intermetallic ErMg2La (Fm-3m) | DFT-HSE06 | computed band gap 0.00 eV
intermetallic Ni2Cu (P-3m1), -0.75% (0001) biaxial strain | DFT-PBEsol | orbital moment of the most magnetic element 0.038 μB | energy relative to the unstrained cell 1.633 meV/atom | mean in-plane stress, positive in tension -3.370 GPa
Sr2Cr3As2O2 (I4/mmm), FM state | WC | density of states within about 0.4 eV of the Fermi level 0.636 states/eV per atom | spin polarisation near the Fermi level 20.56 % | largest spin moment on one atom 3.296 μB [experimental value: Sr2Cr3As2O2 (I4/mmm): ordered moment = 3.34 μB (for Cr, neutron powder diffraction)]
Au4Cu3Hg (I4/mmm) | DFT (LDA) (remark: doubtful) | density of states within about 0.2 eV of the Fermi level 0.335 states/eV per atom